First-principles data

* B2 CoFe: GGA-PBEsol mass density 8.657 g cm⁻³, mean distance to the closest neighbouring atom 2.427 Å, unit cell dimension a 2.803 Å, min. NN distance for Co 2.427 Å; vs experiment: density 8.2 g/cm³ (wairauite), a = 2.86 Å (wairauite)
* hexagonal InAlSn₄P₂ in #187: r²SCAN (remark: doubtful) D(E_F) 0.461 states/eV per atom
* rhombohedral ScAlN₂ in #166: GGA-PBEsol calculated band-gap energy 0.64 eV
* δ′-NbN in P63/mmc, started as NiAs type: MACE-MPA-0 (machine-learned potential) mean atomic volume 10.9 A^3/atom; vs experiment: volume 10.55 Å³/atom (diffraction)
* monoclinic GeSi₅C₆ in #8: GFN1-xTB (tight binding) mean atomic volume 11.4 A^3/atom
* Mg2LiIr3In2 in P-4m2: GGA-PBEsol enthalpy of formation -0.19 eV atom⁻¹
* cubic PbGe in #216: GGA-PBE mean atomic volume 33.5 A^3/atom
* rutile-type tantalum dioxide: r²SCAN mean atomic volume 11.7 A^3/atom; vs experiment: TaO2 (I41/a): volume 11.31 Å³/atom (diffraction)